First-principles data

crystal	space group	functional	modulus of elasticity in shear [GPa]	modulus of elasticity [GPa]	measured
Sr3BiN	Pm-3m	r2SCAN	40	94	-
BiWSbO6	Pca21	r²SCAN+rVV10	52	121	-
MgCdAs4	F222	r²SCAN+rVV10	20	53	-
ZrVO3	R3c	r²SCAN+U	70	185	-
GeSiC2	P-4m2	r²SCAN+rVV10	181	422	-
AlCrMoO6	P42nm	r²SCAN+U	121	309	-
NiCo3O7	P-1	r2SCAN	128	323	-
SrZn2Sb2	P-3m1	r2SCAN	19	50	-
Fe3Al2Si3	P-1	r2SCAN	132	321	shear modulus = 102 GPa (polycrystal, 98% dense, ultrasonic sound velocities), Young's modulus = 249 GPa (polycrystal, 98% dense, ultrasonic sound velocities)
Ba2OTe	P4/nmm	r²SCAN+rVV10	18	47	-
LaYNi2O7	Imma	r²SCAN+U	98	251	-
Sr2SiS4	Fddd	r²SCAN+rVV10	12.7	35	-
LaHS	P-6m2	r2SCAN	53	131	-
Zn4Sn2SeS3Cl8	Pm	r²SCAN+rVV10	13	33	-
Pd2Ga3Ge	P-4m2	r2SCAN	18	52	-
MgCu3	Pm-3m	r2SCAN	42	111	-